Calculated properties

According to Tersoff (force field), ordered Ge0.375Si0.625 (P3m1) (-1.5% equibiaxial strain in (0001)) has an average volume per atom of 20.5 Å³/atom. According to PBE, GdCuSb2 (P4/nmm) (-0.5% equibiaxial strain in (100)) has a net spin moment of 1.72 μB/atom. At the PET-MAD-S 1.6 (machine-learned potential) level, CdHgSSe (Pmm2) shows a bulk modulus of 51 GPa. At the SevenNet-l3i5+D3(BJ) (machine-learned potential) level, Ga4TeSeS2 (P3m1) shows a frequency of the lowest Γ-point optical mode (negative values denote imaginary frequencies) of 13.92 1/cm. According to PET-OMAD-S (machine-learned potential), CdAs (P6_3/mmc) has an average volume per atom of 22.1 Å³/atom. In experiments on Mg (P63/mmc), the bulk modulus is 34 GPa (polycrystal, 293 K). According to PBEsol, fcc Mg has a bulk modulus of 37 GPa. When unstrained MgTe (wurtzite, P63mc) is measured, a = 4.54, c = 7.39 Å (298 K) and the density is 3.85 g/cm³. According to PBEsol, wurtzite MgTe (P63mc) (+1.2% biaxial strain in the (0001) plane) has an a of 4.617 angstrom, a cell length c of 7.330 angstrom, a density ρ of 3.728 g/cm³, a ⟨dNN⟩ of 2.798 angstrom, a smallest first-neighbour distance of magnesium of 2.798 angstrom and a longest Mg–X distance (X = first-shell neighbor) of 2.803 angstrom. According to RPBE, fcc Ti has an electronic density of states near the Fermi level (within about 0.2 eV) of 1.774 states/eV per atom and a mean Fermi speed of 3.239 10⁵ m/s. According to LAK, BaPbTiSnO6 (Aem2) has a hole effective mass mh* harmonically averaged over directions of 1.274 mₑ. According to BLYP, a sheet of TaS2 (remark: without LO-TO splitting) has a highest-frequency Γ mode without LO–TO splitting of 348 1/cm. At the WC level, InSb (Pmmn) shows an electronic density of states near the Fermi level (within about 0.2 eV) of 0.444 states/eV per atom and a mean Fermi speed of 10.37 10⁵ m/s. At the r2SCAN+D3(BJ) level, Zn2InAl3O8 (R-3m) (at 8 gigapascals) shows a CBM effective mass of 0.34 mₑ. According to PET-MAD-S 1.6 (machine-learned potential), ZrTa3Si2 (Pmc2_1) (remark: without LO-TO splitting) has a highest-frequency Γ mode without LO–TO splitting of 382 1/cm. According to optB88-vdW, WSSe (P-6m2) has a ΔHf of -0.79 eV atom⁻¹. According to PBE+U, Sb2FeGaO6 (R3) has a net spin moment of 0.50 μB/atom. At the PBE level, MoMnP2 (P-3m1) shows a net spin moment of 0.40 μB/atom. According to PBE0@PBE, tuite (Ca3P2O8) has a calculated energy gap of 8.36 eV. According to PBE+D3(BJ), Cu2PI (P-6m2) (at 3 GPa) has an a of 4.013 angstrom, a cell length c of 17.94 angstrom, a density ρ of 5.676 g/cm³, a ⟨dNN⟩ of 2.368 angstrom, a smallest first-neighbour distance of copper of 2.267 angstrom and a longest Cu–X distance (X = first-shell neighbor) of 2.628 angstrom. Experimentally, unstrained NbN (P-6m2) has a volume of 10.44 Å³/atom (diffraction). At the r2SCAN level, WC-type NbN (P-6m2) (-1.5% biaxial strain in the (0001) plane) shows an average volume per atom of 10.6 Å³/atom. At the LDA level, Ta3WS8 (Imm2) (-2.4% biaxial strain in the (010) plane) shows an average volume per atom of 16.6 Å³/atom. At the PBEsol level, Ta2O5 (Pbam) (-1% equibiaxial strain in (001)) shows an elastic strain energy of 1.184 meV atom⁻¹ and a mean in-plane stress (negative in compression) of -0.706 GPa. In experiments on RbAlO2 (Fd-3m), the volume is 15.47 Å³/atom (diffraction). At the RPBE level, RbAlO2 (Fd-3m) shows an average volume per atom of 17.3 Å³/atom. According to PBEsol, KMgScN2 (P-4m2) has a ΔHf of -0.86 eV atom⁻¹. At the PBE level, WReO6 (P4/mmm) (+3% biaxial strain in the (110) plane) shows a strain perpendicular to the (110) plane of -2.276 %. At the PET-MAD-S 1.6 (machine-learned potential) level, β-Li3PO4 (-0.75% equibiaxial strain in (100)) shows an elastic strain energy of 0.443 meV atom⁻¹ and a mean in-plane stress (negative in compression) of -1.011 GPa. At the PBEsol level, Ti3Co3Ge2Si (P-6) (-2% equibiaxial strain in (0001)) shows an average volume per atom of 12.8 Å³/atom. At the PBEsol level, AlB3As4 (P-43m) (-3% equibiaxial strain in (001)) shows a CBM effective mass of 0.31 mₑ. According to r2SCAN, Zr2NbN3 (Immm) has an electronic density of states near the Fermi level (within about 0.2 eV) of 0.344 states/eV per atom. According to PET-MAD-S 1.6+D3(BJ) (machine-learned potential), InGaN2 (Pmc21) (-1.5% uniaxial strain along [001]) has an average volume per atom of 13.1 Å³/atom. At the PBEsol level, Hf2TiIrSi4 (Pm) (uniaxial [010] strain of -2.25%) shows an electronic density of states near the Fermi level (within about 0.2 eV) of 0.414 states/eV per atom, an elastic strain energy of 3.951 meV atom⁻¹ and a uniaxial stress σ (positive in tension) of -3.603 GPa. At the PBE level, WCrO6 (P4/mmm) shows an average volume per atom of 13.1 Å³/atom. At the PBEsol+U level, Mn2TiMoO7 (Cm) (lattice fixed to that of Mn2GeMoO7) shows a max. atomic spin moment ms of 4.520 Bohr magnetons.